First-principles data

MnFe2Pd4Ni5 (P4/mmm) / DFT (PBEsol) / unit-cell parameter a 3.687 Å / unit-cell parameter c 10.82 Å
As1 P1 Sb1 Y3 (C2/m, #12) / HSE06 hybrid DFT / computed E$_g$ 0.00 eV
Ge4 Mn1 Se5, (100) slab, thickness ≈ 9 Å, Sn substituted for the outermost Ge / HSE06 hybrid DFT / EA 3.03 eV
Ba5 S6 Sn1 (C2/m, #12) / HSE06 hybrid DFT / computed E$_g$ 2.59 eV
Au6 Si1 Sr1 (R$\bar{3}$m, #166), (10$\bar{1}$0)-oriented surface, 7.7 Å thick film / r2SCAN+rVV10 (remark: doubtful: it includes the strain energy of another functional's geometry) / E$_{surf}$ 0.81 J m⁻²
Ca2 Pd6 Si1 (R$\bar{3}$m, #166) / HSE06 hybrid DFT / N(E) within ~0.4 eV of E$_F$ 0.214 states/eV per atom
Cu2 V1 (P6/mmm, #191), (10$\bar{1}$0)-oriented surface, 7.2 Å thick film / WC (remark: doubtful: it includes the strain energy of another functional's geometry) / E$_{surf}$ 2.58 J m⁻²
Pb2Cd6Se5Te3 (P1), neutral Te vacancy (site 3 of 3), 32-atom cell, from the pure elements / DFT-LDA (remark: doubtful: it includes the strain energy of another functional's geometry) / defect formation enthalpy ΔH$_f$ 2.66 eV
Mg1 Ni1 Si1 (P4/nmm, #129), (1 0 0)-oriented surface, 5.8 Å thick film / r2SCAN meta-GGA (remark: doubtful) / N(E) within ~0.2 eV of E$_F$ 0.442 states/eV per atom
chalcopyrite silver thioaluminate / r2SCAN meta-GGA / computed E$_g$ 2.50 eV [experiment: band gap 3.13 eV (single crystal, room-temperature gap)]
Au4 Pd2 Sr1 (I4/mmm, #139) / HSE06 hybrid DFT (remark: doubtful: it includes the strain energy of another functional's geometry) / enthalpy of formation -0.44 eV/atom
Pt3 Se5 Te3 V1 (P3m1, #156), In$_{Pt}$ center (site 3 of 3), 1/9 substitution / rVV10 / N(E) within ~0.4 eV of E$_F$ 0.484 states/eV per atom / electron spin polarization in an energy window around E$_F$ 38.50 % / M$_{tot}$ per cell 4.24 μB / maximum local spin moment 1.678 μB
Cr3 Hf2 W1 (R$\bar{3}$m, #166), neutral Cr$_{Hf}$ center, 24-atom supercell, referenced to the pure elements / DFT (PBEsol) / defect formation enthalpy ΔH$_f$ 1.90 eV
Ce1 Ru1 Si3 (I4mm, #107), (1 0 0)-oriented surface, 10.4 Å thick film / HSE06 hybrid DFT / electron work function 4.14 eV
Al1 Be1 In1 Se4 (I$\bar{4}$, #82), Sn$_{In}$ center, 1/8 substitution / r2SCAN meta-GGA / unit-cell parameter a 5.650 Å / unit-cell parameter c 10.71 Å / average distance from the impurity site to the 4 nearest atoms 2.702 Å / atomic volume change ΔΩ/Ω$_0$ 0.622 %
Cu2 Mo1 Ti5 (I4/mmm, #139), neutral V$_{Ti}$ center (next to 4 Cu, 2 Mo and 8 Ti), 32-atom supercell, referenced to the pure elements / r2SCAN meta-GGA / defect formation enthalpy ΔH$_f$ 1.92 eV
Fe1 Ni5 (P4/mmm, #123) / PET-OMat-S (machine-learned potential) / VRH shear modulus G 88.71 GPa / E$_{VRH}$ 229.3 GPa / elastic stiffness constant C$_{11}$ 339.3 GPa / elastic stiffness constant C$_{12}$ 64.19 GPa / elastic stiffness constant C$_{13}$ 146.3 GPa / elastic stiffness constant C$_{33}$ 265.6 GPa
Ni1 Rh4 Zn1 (C2/m, #12), (0 1 0)-oriented surface, 15.7 Å thick film / r2SCAN meta-GGA / N(E) within ~0.2 eV of E$_F$ 1.505 states/eV per atom
Al1 As3 B2 (I$\bar{4}$m2, #119), (1 0 0)-oriented surface, 8.9 Å thick film / DFT (PBEsol) (remark: doubtful) / electron work function 4.74 eV
Cu2ZrS3, neutral Cu-on-S antisite (next to 3 Cu and 1 Zr) in a sheet, 36-atom cell / r2SCAN+D3(BJ) (remark: doubtful) / EA 4.34 eV
Ag1 Cu4 (P4/mmm, #123), (1 1 0)-oriented surface, 7.6 Å thick film / MACE-MPA-0 (machine-learned potential) / E$_{surf}$ 1.14 J m⁻²
LaRu2SiAs (I4mm), (100) surface, 12.6 Å film / SG4 / N(E) within ~0.2 eV of E$_F$ 0.500 states/eV per atom
CaB2SiO6 (R-3), Ga substituting for B, 7.14% Ga / HSE06 hybrid DFT / computed widest band gap in the vicinity of the Fermi level 7.505 eV / computed E$_{LUMO}$ − E$_{HOMO}$ 7.505 eV
Co3Si (P63/mmc) / mBEEF / N(E) within ~0.4 eV of E$_F$ 0.848 states/eV per atom